Calculated properties

According to DFT (PBEsol), monoclinic ScLaSi2O7 [C2, monoclinic] has a cell volume per atom of 12.7 Å^3/atom.

According to DFT-LDA, rutile GeO2 [P42/mnm] (at 7.5 GPa) has a cell volume per atom of 9.0 Å^3/atom. As measured, GeO2 (P42/mnm) at ambient pressure has a volume of 9.22 Å³/atom (diffraction).

According to PET-MAD-S 1.6 (machine-learned potential), α-quartz SiO2 [P3221] has a cell volume per atom of 12.7 Å^3/atom. Measurements on it find a volume of 12.54 Å³/atom (diffraction).

According to PET-MAD-S 1.6+D3(BJ) (machine-learned potential), orthorhombic ordered Sn0.5Ge0.5O2 [Pnc2, orthorhombic] (biaxial ε∥ = -1.5%, (001) plane) has a cell volume per atom of 10.3 Å^3/atom.

According to DFT (PBE), orthorhombic ordered Hf0.25Zr0.75O2 [Amm2, orthorhombic] (biaxial ε∥ = -3%, (001) plane) has a cell volume per atom of 10.9 Å^3/atom.

According to MACE-MPA-0 (machine-learned potential), tetragonal SnTi2Ba3O9 [P4/mmm, tetragonal] has a cell volume per atom of 13.6 Å^3/atom.

According to DFT (PBE), trigonal VAlC2 [P3m1, trigonal] has a cell volume per atom of 11.4 Å^3/atom.

According to PET-MAD-S 1.6 (machine-learned potential), tetragonal Ga2LuYO6 [I-42m, tetragonal] (external pressure of 5 GPa) has a cell volume per atom of 10.5 Å^3/atom.

At the DFT (PBEsol) level, delafossite CuInO2 [R-3m] (-1.6% biaxial strain in the (11-20) plane) shows a cell volume per atom of 13.5 Å^3/atom. When unstrained CuInO2 (R-3m) is measured, the volume is 13.60 Å³/atom (diffraction).

At the DFT (PBE) level, LaIr2 [Fd-3m] (+2.4% uniaxial strain along [110]) shows a cell volume per atom of 19.5 Å^3/atom. Experiment gives unstrained LaIr2 (Fd-3m) a volume of 18.92 Å³/atom (diffraction).

According to DFT (PBE), orthorhombic ordered CdSe0.5S0.5 [Pmn2_1, orthorhombic] (biaxial ε∥ = +0.5%, (001) plane) has a cell volume per atom of 28.0 Å^3/atom.

According to PET-OMAD-S+D3(BJ) (machine-learned potential), rhombohedral ordered LiTa0.5Nb0.5O3 [R3, rhombohedral] (under uniaxial strain of +4.5% in the [1-100] direction) has a cell volume per atom of 10.5 Å^3/atom.

At the DFT (PBE) level, CuAu-ordered In0.5Ga0.5Sb [P-4m2, tetragonal] shows a cell volume per atom of 33.2 Å^3/atom.

According to PET-OMat-S (machine-learned potential), tetragonal Al2CuNi2Pt [P4mm, tetragonal] has a cell volume per atom of 12.6 Å^3/atom.

At the PET-MAD-S 1.6 (machine-learned potential) level, hexagonal ScY [P-6m2, hexagonal] shows a cell volume per atom of 29.3 Å^3/atom.

According to DFT (PBE), tetragonal WSe3 (tungsten triselenide) [P-42_1m, tetragonal] has a cell volume per atom of 43.5 Å^3/atom.

According to r2SCAN meta-GGA, tetragonal Cu2Cd [I4/mmm, tetragonal] has a cell volume per atom of 14.3 Å^3/atom.

At the r2SCAN meta-GGA level, tetragonal V6Na3N11 [P4bm, tetragonal] (under uniaxial strain of -2% in the [100] direction) shows a cell volume per atom of 13.8 Å^3/atom.

According to EAM (force field), tetragonal Ni3PtCo3W [P-4m2, tetragonal] has a cell volume per atom of 11.8 Å^3/atom.

At the DFT (PBE) level, Cu2GaAlO4 [P-3m1] shows a cell volume per atom of 10.8 Å^3/atom.

At the PET-OMat-S (machine-learned potential) level, bcc tungsten (biaxial ε∥ = -4.5%, (001) plane) shows a cell volume per atom of 15.4 Å^3/atom. Experiment gives unstrained W (Im-3m) a volume of 15.85 Å³/atom (298 K, diffraction).

At the DFT (PBE) level, triclinic TiGeSi2N4O2 [P1, triclinic] (under uniaxial strain of -1% in the [010] direction) shows a cell volume per atom of 13.7 Å^3/atom.

According to RPBE, ZrTiH2 [Pmmm] (+1% uniaxial strain along [010]) has a cell volume per atom of 11.9 Å^3/atom.

According to PET-OMat-S (machine-learned potential), CrOsO6 [P4/mbm] (-0.5% biaxial strain in the (001) plane) has a cell volume per atom of 12.7 Å^3/atom.

At the PET-OMat-S (machine-learned potential) level, tetragonal HgMg2Te3 [I-4m2, tetragonal] shows a cell volume per atom of 35.3 Å^3/atom.

At the DFT (PBE) level, ZrSi4C5 [P3m1] shows a cell volume per atom of 11.6 Å^3/atom.

According to MACE-MPA-0 (machine-learned potential), CuAlSiO4 [I212121] (at 3 GPa) has a cell volume per atom of 11.0 Å^3/atom.

According to PET-OMat-S (machine-learned potential), orthorhombic Al2WB2 [Imm2, orthorhombic] has a cell volume per atom of 12.7 Å^3/atom.

At the WC level, rhombohedral CuAuO2 [R-3m, rhombohedral] shows a cell volume per atom of 14.0 Å^3/atom.

At the DFT-LDA level, NaCl-type yttrium monoselenide shows a cell volume per atom of 22.4 Å^3/atom. In the lab, YSe (Fm-3m) shows a volume of 23.76 Å³/atom (diffraction).

According to rSCAN, tetragonal Ag2LaLi [P4/mmm, tetragonal] has a cell volume per atom of 23.4 Å^3/atom.

According to CHGNet 0.3.0 (machine-learned potential), rhombohedral Fe2CeCaO6 [R32, rhombohedral] (external pressure of 2 GPa) has a cell volume per atom of 11.6 Å^3/atom.